Calculated properties

monoclinic In₃AgK₂Se₆ (C2/c, #15) | r2SCAN+rVV10 | theoretical band gap: 1.6 eV
α-zirconium tungstate, on the r2SCAN structure | LC-ωPBE | theoretical least direct gap: 10.82 eV [experimental value: band gap 4.0 eV (powder)]
tetragonal EuLi₂GeS₄ (I4̄2m, #121) | PBE0 (remark: in its own antiferromagnetic order) | net moment: 0.0 μB per atom
cubic sodium iodide (Fm3̄m, #225) | r2SCAN (remark: of the electrons alone, at long wavelengths) | refractive index: 1.78 | birefringence: 0.000 [experimental value: refractive index 1.77 (single crystal, Tl-activated scintillator)]
hexagonal sodium peroxide (P6̄2m, #189) | r2SCAN | energy of formation: -1.2 eV per atom [experimental value: formation enthalpy -510.9 kJ/mol (298 K)]
double perovskite barium magnesium tungstate (Fm3̄m, #225) | optB86b-vdW (remark: without LO-TO splitting) | top optical phonon: 798 cm⁻¹ [experimental value: highest zone-centre phonon 807 cm⁻¹ (300 K, Raman spectroscopy)]
AlTi₂C MAX phase (P6₃/mmc, #194) | LDA (remark: without LO-TO splitting) | top optical phonon: 677 cm⁻¹
GdNi (Cmcm) | LDA (remark: in its own antiferromagnetic order) | net moment: 0.0 μB per atom [experimental value: saturation moment per atom 3.7 μB (bulk magnetization)]
D022 Pd₃Ta | revTPSS | volume: 15 Å³ per atom [experimental value: volume 15.01 Å³/atom (diffraction)]
hexagonal lutetium (P6₃/mmc, #194) | B3LYP | volume: 31 Å³ per atom [experimental value: volume 29.50 Å³/atom (diffraction)]
L12 Rh₃Zr | HSE06 | elastic constant C33: 374 GPa | elastic constant C44: 162 GPa | elastic constant C66: 162 GPa
LiBaF3 (Pm-3m) | BLYP | energy of formation: -3.6 eV per atom
Th3P4-type La₃Se₄ | MS2 | longitudinal speed of sound: 4.04 km/s | transverse speed of sound: 2.04 km/s | Debye temperature: 229 K [experimental value: Debye temperature 195 K (calorimetric)]
Heusler MnRu₂Ge | PBE0 | lattice constant a: 5.976 Å [experimental value: a = 5.985 Å (powder)]
tetragonal K₂CeP₂O₈ (I4₁/amd, #141) | HSE06+D3 | theoretical band gap: 3.4 eV [experimental value: K2CeP2O8 (P21/c): band gap 2.46 eV (optical absorption)]
cubic BST50 (Fm3̄m, #225) | vdW-DF3-opt2 | volume: 12 Å³ per atom
monoclinic potassium hydroxide (P2₁/c, #14) | HSE06 | theoretical least direct gap: 5.45 eV
phenacite-type lithium molybdate | HSEsol | theoretical band gap: 6.1 eV
K2PdSe10 (Pbam) | BLYP (remark: it relaxed far from the starting structure) | lattice constant a: 10.323 Å | lattice constant b: 17.399 Å | lattice constant c: 11.806 Å
C14 Os₂La | vdW-DF2 | spin moment of Os: 0.00 μB
lacunar spinel V₄GaSe₈ (F4̄3m, #216), on the r2SCAN structure | mBJ | theoretical band gap: 0.0 eV [experimental value: band gap 0.17 eV (cubic lacunar spinel, single crystal, 300 K, infrared reflectivity)]
monoclinic potassium disilicate (Cc, #9) | RPBE (remark: it relaxed far from the starting structure) | volume: 17 Å³ per atom [experimental value: volume 15.15 Å³/atom (150 K, diffraction)]
α′-gallium(III) sulfide (Cc, #9) | revPBE+D3 (remark: the highest of several in any direction) | LO phonon at Γ: 423 cm⁻¹ [experimental value: Ga2S3 (γ, F-43m): zone-centre LO phonon 360 cm⁻¹ (298 K, infrared reflectivity)]
rock-salt AgCl (Fm-3m) | PBE (remark: of the electrons alone, at long wavelengths) | refractive index: 2.23 | birefringence: 0.000 [experimental value: refractive index 2 (infrared)]
hexagonal chromium disilicide | BLYP | theoretical band gap: 0.3 eV [experimental value: band gap 0.4 eV (hexagonal C40, quoted from earlier experiments)]
1T-zirconium disulfide | PBE | lattice constant c: 6.767 Å [experimental value: a = 3.661, c = 5.815 Å]
yttrium gallium garnet (Y₃Ga₅O₁₂) | LDA | longitudinal speed of sound: 7.12 km/s | transverse speed of sound: 3.86 km/s | Debye temperature: 574 K [experimental value: Debye temperature 584.5 K (garnet)]
monoclinic phosphoric acid (P2₁/c, #14) | r2SCAN0 | energy of formation: -1.7 eV per atom [experimental value: formation enthalpy -1279 kJ/mol (298.15 K)]
alpha-lithium orthoborate | PBE0 (remark: of the electrons alone, at long wavelengths) | refractive index: 1.57 | birefringence: 0.0689
Ca2MgSi2O7 (P-421m) | r2SCAN0 | energy of formation: -3.3 eV per atom [experimental value: formation enthalpy -3866 kJ/mol, or -3.339 eV/atom (molten-borate solution calorimetry)]
orthorhombic Ga₂EuSe₄ (Fddd, #70) | optB86b-vdW | net moment: 0.0 μB per atom
orthorhombic copper germanate (Pmma, #51) | BLYP (remark: it relaxed far from the starting structure) | electronic permittivity: 4.29 [experimental value: electronic permittivity 3.5 (along x, axis labelled x in source)]